DFT results

| Compound | Space group | System | Functional | Remark | Result | measured |
|---|---|---|---|---|---|---|
| ordered Hf0.5Ti0.5Al2 | F-43m | - | DFT-LDA | - | formation energy from the elements -0.40 eV/atom | - |
| TiCu3 | Fm-3m | - | PET-OMat-S (machine-learned potential) | - | mean atomic volume 13.0 Å^3/atom | - |
| NbHfSi2C4 | P3m1 | -2.25% biaxial strain in the (0001) plane, other dimensions held | HSE06 hybrid DFT | without LO-TO splitting | highest optical phonon frequency at Γ 868 cm⁻¹ | - |
| Zn3BeS2Se2 | Amm2 | - | PET-OMAD-S (machine-learned potential) | - | mean atomic volume 19.4 Å^3/atom | - |
| PbLu2F2 | R-3m | - | HISS | - | calculated band gap 0.00 eV | - |
| MoB2 | Pmmn | - | BEEF-vdW | - | bulk modulus K 282 GPa | MoB2 (R-3m): bulk modulus = 314 GPa (powder, synchrotron XRD in diamond anvil cell to 24.1 GPa) |
| TiLiNO | Pmmn | - | r2SCAN meta-GGA | - | lattice constant a 2.962 angstrom; unit-cell parameter b 4.058 angstrom; length of lattice vector c 6.041 angstrom; crystal density 3.879 g/cm³; mean distance to the closest neighbouring atom 2.015 angstrom | - |
| YZrBi | P4/nmm | - | GGA-PBEsol | - | elastic stiffness coefficient c33 153.6 GPa; elastic stiffness coefficient c44 39.56 GPa; Hill-averaged Poisson ratio 0.306 | - |
| PbSi3CGe3 | Amm2 | - | r2SCAN meta-GGA | without LO-TO splitting | highest optical phonon frequency at Γ 605 cm⁻¹ | - |
| KSrHgBi | F-43m | - | PET-MAD-S 1.6 (machine-learned potential) | - | polycrystalline longitudinal elastic wave velocity vl 2.641 km/s; speed of sound (shear waves, polycrystal) 1.548 km/s; θD from the mean sound velocity 156.2 K | - |
| Al2CuNiRu | I4mm | - | SevenNet-l3i5 (machine-learned potential) | - | lowest zone-centre optic mode frequency (negative when imaginary) 113.1 cm⁻¹ | - |
| Au4Ag4Se3S | Cm | - | r2SCAN meta-GGA | - | hole effective mass (harmonic mean over directions) 0.350 m₀; highest zone-center phonon frequency of the computed cell 305.9 cm⁻¹ | - |
| Mg3Cd2S3Se2 | Imm2 | - | r2SCAN meta-GGA | - | hole effective mass (harmonic mean over directions) 0.556 m₀ | - |
| PbSnCd2PAs3 | P1 | - | GGA-PBEsol | - | lowest zone-centre optic mode frequency (negative when imaginary) 39.96 cm⁻¹ | - |
| ordered In0.5Al0.5P | I-42d | - | BLYP | - | low-frequency dielectric constant 12.8 | - |
| wurtz-stannite Cu2MgSiSe4 | - | -1.2% uniaxial strain along [010] | r2SCAN meta-GGA | - | low-frequency dielectric constant 9.0 | - |